## PbTiO3 (Amm2)
DFT (LDA) results
calculated minimum direct energy gap: 2.533 eV

## beta-quartz silicon(IV) oxide, +1% biaxial strain parallel to (0001)
DFT-PBEsol results
calculated minimum direct energy gap: 5.748 eV
lab value: unstrained SiO2 (P42/mnm): optical gap 8.75 eV (single crystal, 290 K, optical absorption threshold)